Q: What does GGA-PBEsol give for CsAlS2 (C2/c)?
A: The bulk modulus B_0 is 17 GPa.

Task: estimate the r²SCAN result for tetragonal LaTiPd₂ (P4/mmm, No. 123).
Answer: D_calc 8.487 g/cc, mean nearest-neighbour (NN) spacing 2.822 angstrom, length of lattice vector a 3.227 angstrom, cell length c 7.508 angstrom and average Ti-site bond length (8 nearest neighbors) 2.687 angstrom

Task: estimate the r²SCAN result for Co5Al4Ge (P4/mmm) (+1% uniaxial strain along [001], other dimensions held) (remark: doubtful: the run may have ended in a false, metastable or unconverged electronic or spin state; without LO-TO splitting).
Answer: highest-frequency Γ mode without LO–TO splitting 362 cm^-1

Task: estimate the G0W0+BSE result for cubic Ba₆HfO₈ (Fm-3m, No. 225).
Answer: real part of the complex refractive index at 589 nm with excitonic effects 2.075

Task: estimate the LAK result for tetragonal SnPb (P4/mmm, No. 123).
Answer: Θ_D (elastic) 105.5 K

Task: estimate the MS0 result for hexagonal LuPtP (P-6m2, No. 187).
Answer: volume per atom 17.8 Å³ per atom

Q: What does r²SCAN give for triclinic AgAlGeSe₃S (P1, No. 1)?
A: The maximum phonon frequency at Γ (simulation cell) is 414.5 cm^-1 and the AgAlGeSe₄–AgAlGeS₄ mixing energy (I-4 endmembers as reference) is 2.950 meV per atom.

Task: estimate the r²SCAN+D3(BJ) result for 2H-NbSe2 (P63/mmc).
Answer: lowest optical phonon frequency at Γ (imaginary shown as negative) 18.92 cm^-1

Q: What does HSE12s give for monoclinic AgGeSeS₂ (C2/m, No. 12) (+3% biaxial strain in the (001) plane)?
A: The calculated band gap is 0.00 eV.

When unstrained SnSb2Te4 (rhombohedral septuple-layer, R-3m) is measured, the highest zone-centre phonon is 162.4 cm⁻¹ (single crystal, 300 K, Raman).
Task: estimate the BEEF-vdW result for rhombohedral SnSb₂Te₄ (R-3m, No. 166) (+2.4% biaxial strain in the (0001) plane) (remark: without LO-TO splitting).
Answer: highest-frequency Γ mode without LO–TO splitting 147 cm^-1

Q: What does PET-MAD-S 1.6 (machine-learned potential) give for tetragonal Pd₃Cu (I4/mmm, No. 139) (remark: without LO-TO splitting)?
A: The highest-frequency Γ mode without LO–TO splitting is 227 cm^-1.

Task: estimate the r²SCAN result for monoclinic Ga₃AlSb₃As (Pm, No. 6).
Answer: length of lattice vector a 7.384 angstrom, lattice constant b 4.266 angstrom, cell length c 7.388 angstrom, D_calc 5.119 g/cc, mean nearest-neighbour (NN) spacing 2.563 angstrom and cell angle beta (conventional cell) 109.5 degrees

Task: estimate the r²SCAN result for tetragonal TiNbO₄ (I-4m2, No. 119).
Answer: total magnetic moment per atom 0.11 μ_B/atom

Task: estimate the GGA-PBEsol result for orthorhombic Li₅NBr₂ (Immm, No. 71) (remark: without LO-TO splitting).
Answer: highest-frequency Γ mode without LO–TO splitting 663 cm^-1

Task: estimate the r²SCAN result for orthorhombic Sc₃NiCu₂ (Cmmm, No. 65) (+3% biaxial strain in the (001) plane).
Answer: length of lattice vector a 4.678 angstrom, lattice constant b 13.98 angstrom, cell length c 3.118 angstrom, D_calc 5.223 g/cc, mean nearest-neighbour (NN) spacing 2.780 angstrom and shortest center-to-vertex distance in the Cu coordination polyhedron 2.812 angstrom

Task: estimate the CHGNet 0.3.0 (machine-learned potential) result for anti-ThCr2Si2-type Gd₂BiO₂ (+2% biaxial strain in the (001) plane, other dimensions held).
Answer: lowest optical phonon frequency at Γ (imaginary shown as negative) 24.82 cm^-1

Q: What does HSE12s give for tetragonal MoPt₂Cu (P4/mmm, No. 123)?
A: The lowest optical phonon frequency at Γ (imaginary shown as negative) is 98.82 cm^-1.

Task: estimate the r²SCAN result for monoclinic Mg₂Cd₂TeS₃ (Cm, No. 8) (remark: doubtful).
Answer: m_h* (harmonic average over directions) 0.524 m₀

Q: What does r²SCAN give for tetragonal Sc₂BiGaO (P4/mmm, No. 123)?
A: The calculated band gap is 0.00 eV.

Task: estimate the HSE12s result for rhombohedral Ga₄AlN₄Sb (R3m, No. 160).
Answer: calculated band gap 0.00 eV

Q: What does r²SCAN+D3(BJ) give for InGa5Te3Se3 (Cm) (-1% uniaxial strain along [010])?
A: The calculated lowest direct bandgap is 1.436 eV.

Q: What does GGA-PBEsol give for orthorhombic Sb₂SiO₅ (Cmc2₁, No. 36)?
A: The bulk modulus B_0 is 78 GPa.

Task: estimate the r²SCAN result for Fe6PbSi (P4/mmm) (remark: doubtful: it relaxed to a cell whose proportions differ from the given one's by over 8%).
Answer: lowest optical phonon frequency at Γ (imaginary shown as negative) 39.53 cm^-1

Task: estimate the evGW0@r²SCAN result for monoclinic Sn₂Pb₂S₂TeSe (Pm, No. 6) (+2.4% uniaxial strain along [100]).
Answer: calculated band gap 1.03 eV